First-principles data

We ran r2SCAN on Cu2Zn [I41/amd] and found that its E_f is -0.08 eV atom⁻¹.
When Sc6MnNi5 [#51] is calculated with r2SCAN, the E_f is -0.37 eV atom⁻¹.
When ZnMnF4 [#30] is calculated with r²SCAN+U, the E_f is -2.77 eV atom⁻¹.
When Rb3Pm2AcTe6 [C2/m] is calculated with r²SCAN+rVV10, the E_f is -1.70 eV atom⁻¹.
When Ba2In2Al [C2/m] is calculated with r2SCAN, the E_f is -0.49 eV atom⁻¹.
We ran r2SCAN on Co5Pt [Cm] and found that its E_f is -0.01 eV atom⁻¹.
We ran r2SCAN on NdNi2P2 [I4/mmm] and found that its E_f is -1.06 eV atom⁻¹.
When BiInSn2Te4 [I-4m2] is calculated with r²SCAN+rVV10, the E_f is -0.26 eV atom⁻¹.
We ran r²SCAN+rVV10 on Nb2Se3 [C2/m] and found that its E_f is -0.95 eV atom⁻¹.
When Na3CeEr2S6 [C2/m] is calculated with r2SCAN, the E_f is -2.13 eV atom⁻¹.
We ran r2SCAN on Cs2CaZn3F12 [#166] and found that its E_f is -2.72 eV atom⁻¹.
We ran r²SCAN+U on Ba3CrNb2O9 [#164] and found that its E_f is -3.13 eV atom⁻¹.
We ran r2SCAN on LaCu2Si [#166] and found that its E_f is -0.42 eV atom⁻¹.
When Cr14VS20 [#12] is calculated with r2SCAN, the E_f is -1.04 eV atom⁻¹.
When Cs3Ca2CdCl9 [#164] is calculated with r²SCAN+rVV10, the E_f is -2.42 eV atom⁻¹.
We ran r2SCAN on CsClF6 [#166] and found that its E_f is -1.29 eV atom⁻¹.
When Cs2U2W2O13 [#2] is calculated with r2SCAN, the E_f is -2.79 eV atom⁻¹.
When Ba2Zn5Ge3 [#72] is calculated with r2SCAN, the E_f is -0.41 eV atom⁻¹.
When Pt2Al [#62] is calculated with r2SCAN, the E_f is -0.90 eV atom⁻¹. When Pt2Al (Pmma) is measured, the formation enthalpy is -264 kJ/mol (quoted from the de Boer 1988 and Pretorius 1991 compilations).
When CsAuNpS3 [#63] is calculated with r²SCAN+rVV10, the E_f is -1.42 eV atom⁻¹.
We ran r²SCAN+U on ganomalite (Ca5Pb9MnSi9O33) and found that its E_f is -2.67 eV atom⁻¹.
We ran r²SCAN+rVV10 on RbBaCl3 [#161] and found that its E_f is -2.64 eV atom⁻¹.
When Ag5AlF8 [I-4] is calculated with r2SCAN, the E_f is -1.80 eV atom⁻¹.
We ran r2SCAN on MgNb3Co8 [P3m1] and found that its E_f is -0.04 eV atom⁻¹.